wurtzite zinc telluride (P6_3mc); GLLB-SC; calculated minimum direct band gap 2.117 eV [expt.: ZnTe (P63mc): band gap 2.3 eV (nanostructure, micro-photoluminescence of single nanowires at room temperature)]
yttrium aluminum nitride YAl3N4 (Pm-3m), in the ScAl3N4 lattice; DFT-PBEsol (remark: without LO-TO splitting); maximum zone-center phonon frequency (no LO-TO splitting) 868 cm⁻¹
FeHfNO (R3m); DFT-PBEsol; ΔEf -1.54 eV/atom
sodium copper chloride Na2CuCl3 (P-3m1); PET-OMat-S (machine-learned potential); elastic modulus C11 -25.39 GPa; elastic modulus C12 104.8 GPa; elastic modulus C13 21.98 GPa; elastic modulus C33 55.29 GPa; elastic modulus C44 -27.09 GPa
Ca2SbTaO6 (I4/m); DFT-PBEsol; hole conductivity effective mass (directional harmonic mean) 0.395 mₑ
lithium niobium oxide Li2Nb4O11 (C2/m), external pressure of 3 GPa; rev-vdW-DF2 (remark: doubtful); hole conductivity effective mass (directional harmonic mean) 2.042 mₑ
ordered Ge0.2Si0.8 (R-3m); DFT-PBE; length of lattice vector a 3.903 Å; lattice parameter c 47.82 Å; crystal density 2.921 g cm⁻³; average nearest-neighbour interatomic distance 2.382 Å
WP (P-6m2); revPBE; atomic volume 14.8 Å³/atom [expt.: WP (Pnma): volume 14.39 Å³/atom (diffraction)]